DFT results

## B2 nickel monoaluminide (Pm-3m, cubic)
rSCAN results
density of states within about 0.2 eV of the Fermi level: 0.396 states/eV per atom
mean Fermi velocity: 7.299 10⁵ m/s

## GaN5O14 (I-4, tetragonal), +3% biaxial strain in the (001) plane
rev-vdW-DF2 results
energy relative to the unstrained cell: 0.851 meV/atom
mean in-plane stress, positive in tension: 0.722 GPa

## NbMn (Cmmm, orthorhombic)
GGA-PBE results
lowest optical phonon at the zone centre (negative if imaginary): 190.8 cm⁻¹

## Sn2SSe3, ultrathin sheet
GGA-PBE results
lattice constant a: 3.823 Å
lattice constant b: 13.21 Å
mean distance to the nearest neighbour: 2.669 Å
height between the outermost atoms: 3.361 Å

## C15 Laves phase BaPd2 (Fd-3m, cubic), on the lattice of BaRh2
LDA results
remark: doubtful
density of states within about 0.2 eV of the Fermi level: 0.193 states/eV per atom

## SrFeCO2 (P4/mmm, tetragonal), +2.4% biaxial strain in the (100) plane
LDA results
magnetic moment: 0.35 μB per atom

## Y2CdS4 (I-42d, tetragonal), on the lattice of La2CdS4
GGA-PBE results
calculated smallest direct gap: 1.705 eV

## HfTi3N2 (Pmn21), +1.2% biaxial strain in the (001) plane
r²SCAN results
longest distance from Ti to its first shell of neighbours: 2.114 Å
strain normal to the (001) plane: -1.186 %

## CoGeCrO4 (Pnma, orthorhombic)
PBE+U results
volume: 12.0 Å³ per atom

## SnZnTe2, ultrathin sheet
GGA-PBE results
remark: doubtful
electron affinity: 4.55 eV

## α-quartz SiO2 (P3221), +1% biaxial strain in the (0001) plane, other dimensions held
PBE+D4 results
remark: doubtful: the differences between the cells may be largely numerical noise or rounding
electron effective mass: 0.50 electron masses
measured: SiO2 (amorphous): electron mass = 0.5 m_e (film, tunnelling effective mass, thermally grown thin oxide, Fowler-Nordheim tunnelling)

## Co2Pd2Si3Ge (Pm, monoclinic)
PET-OMat-S (machine-learned potential) results
remark: without LO-TO splitting
highest zone-center phonon: 428 cm⁻¹

## BiSbTe3 (R3m, rhombohedral)
PBE+D3(BJ) results
volume: 32.5 Å³ per atom

## GaAl2BP4 (Pm, monoclinic), -1% biaxial strain in the (001) plane
GGA-PBE results
energy relative to the unstrained cell: 1.927 meV/atom
mean in-plane stress, positive in tension: -1.642 GPa

## MgZn2-type YbMg2, on the lattice of CaMg2
GGA-PBEsol results
mean distance to the nearest neighbour: 3.227 Å
mean distance from the Yb site to its 16 nearest neighbours: 3.653 Å

## Sr3In3Si2TaO14 (P321, trigonal)
GGA-PBEsol results
remark: without LO-TO splitting
highest zone-center phonon: 945 cm⁻¹

## Pb3HfTi2O9 (Cm, monoclinic)
MACE-MPA-0+D3(BJ) (machine-learned potential) results
volume: 13.3 Å³ per atom

## Sc2In2AlN5 (I4mm)
revPBE results
remark: doubtful: it includes the strain energy of another functional's geometry
formation energy: -0.63 eV per atom

## ZnSnCu2O4 (I4mm)
GGA-PBE results
remark: doubtful: it includes the strain energy of another functional's geometry
formation energy: -0.82 eV per atom

## TlIn2P3 (P3m1, trigonal)
GGA-PBEsol results
remark: doubtful
shear modulus (Hill average): 26.99 GPa
Young's modulus (Hill average): 70.78 GPa
elastic constant C11: 103.9 GPa
elastic constant C12: 48.24 GPa
elastic constant C13: 35.45 GPa
elastic constant C33: 115.9 GPa

## YSeH (P-6m2, hexagonal)
mBJ+SOC results
hole mass (harmonic mean over directions): 0.305 m_e

## GaBSb2 (R3m, rhombohedral)
GGA-PBEsol results
density: 5.871 g/cm³
mean distance to the nearest neighbour: 2.370 Å
lattice constant a: 3.987 Å
lattice constant c: 19.97 Å
mean distance from the B site to its 4 nearest neighbours: 2.368 Å

## Zn4SeTe3 (I-42m)
GGA-PBEsol results
electron effective mass: 0.09 electron masses

## SnPt3S2Se6, ultrathin sheet, +1.6% uniaxial strain along a shortest lattice vector
PET-OMat-S (machine-learned potential) results
energy relative to the unstrained cell: 2.114 meV/atom
uniaxial stress, positive in tension: 1.033 N/m

## praseodymium(III) oxide (P-3m1, trigonal), +3% uniaxial strain along [1-100]
GGA-PBEsol results
volume: 14.6 Å³ per atom
measured: unstrained Pr2O3 (P321): volume = 15.40 Å³/atom (diffraction)

## MgCdZn2Te4 (Pm, monoclinic)
MACE-MPA-0+D3(BJ) (machine-learned potential) results
bulk modulus: 45 GPa

## GeTiO3 (Pm-3m, cubic)
GGA-PBE results
remark: without LO-TO splitting
highest zone-center phonon: 543 cm⁻¹

## cadmium pyroarsenate (C2/m, monoclinic), on the lattice of Zn2As2O7
GGA-PBEsol results
calculated band gap: 1.91 eV

## In4PAs3 (Pmm2, orthorhombic), +2.4% biaxial strain in the (001) plane
PET-OMat-S (machine-learned potential) results
volume: 29.5 Å³ per atom

## GaS (P-6m2)
PBE+D3(BJ) results
formation energy: -0.72 eV per atom
measured: GaS (P63/mmc): formation enthalpy = -210 kJ/mol, or -1.088 eV/atom (298 K)

## MgNiZn (Imma, orthorhombic), at 6 GPa
LDA results
density of states within about 0.2 eV of the Fermi level: 0.411 states/eV per atom

## Na2CaZrO4 (P1)
GGA-PBE results
remark: doubtful
hole mass (harmonic mean over directions): 8.486 m_e